DFT results

Calculations on Te (Pm-3m) with DFT-r2SCAN yield a cell volume per atom of 32.4 Å^3/atom. Experimentally, Te (P3121) has a volume of 33.94 Å³/atom (diffraction). Calculations on Ni2NpPb2 (I4/mmm) with DFT-r2SCAN yield a cell volume per atom of 21.6 Å^3/atom.